{"formula": "orthorhombic lead zinc oxide PbZn₂O₃", "sg": "Immm, #71", "xc": "r²SCAN+D3(BJ)", "volume [Å³/atom]": 12}
{"formula": "orthorhombic Sr₂P₂O₅", "sg": "Immm, #71", "case": "in the Sr₂B₂O₅ lattice", "xc": "LDA", "calculated band gap [eV]": 0.0}
{"formula": "NiSe2", "sg": "C2/m", "case": "+1.2% biaxial strain in the (001) plane", "lab value": "unstrained NiSe2 (Pa-3): volume = 17.67 Å³/atom (diffraction)", "xc": "r2SCAN", "volume [Å³/atom]": 18}
{"formula": "orthorhombic SrPdS₂O", "sg": "Cmcm, #63", "xc": "PBEsol", "remark": "without LO-TO splitting", "highest zone-center phonon frequency [cm-1]": 521}
{"formula": "C14H24Si2", "sg": "C2/m", "xc": "rVV10", "remark": "doubtful", "hole mass (harmonic mean over directions) [m_e]": 2.764}
{"formula": "hexagonal niobium aluminum nitride Nb₂AlN", "sg": "P6₃/mmc, #194", "case": "(101̄0) biaxial strain, ε∥ = +2.4%, ε⊥ = 0", "xc": "HSE06", "calculated band gap [eV]": 0.0}
{"formula": "tetragonal rubidium chloride RbCl₂", "sg": "I4/mmm, #139", "case": "biaxial ε∥ = -1.5%, (110) plane", "xc": "LDA", "calculated band gap [eV]": 2.9}
{"formula": "tetragonal Mn-Pd-Al compound MnPd₂Al", "sg": "P4/mmm, #123", "xc": "LDA", "remark": "not the ground state", "formation energy [eV/atom]": -0.4}
{"formula": "monoclinic ordered In₀.₂₅Al₀.₆₂₅Ga₀.₁₂₅Te₀.₅S₀.₅", "sg": "Cm, #8", "xc": "r²SCAN+D3(BJ)", "volume [Å³/atom]": 27}
{"formula": "CsBaBi", "sg": "P4/nmm", "case": "at 3 GPa", "xc": "LDA", "mean electron effective mass [m_e]": 0.21}
{"formula": "tetragonal copper indium oxide Cu₂InO₄", "sg": "I4₁/a, #88", "xc": "PBEsol", "spin polarisation near the Fermi level [%]": 7.00, "largest spin moment on one atom [μB]": 0.066}
{"formula": "Pd7AuIn4", "sg": "P-6m2", "xc": "vdW-DF3-opt1", "density of states within about 0.4 eV of the Fermi level [states/eV per atom]": 0.358}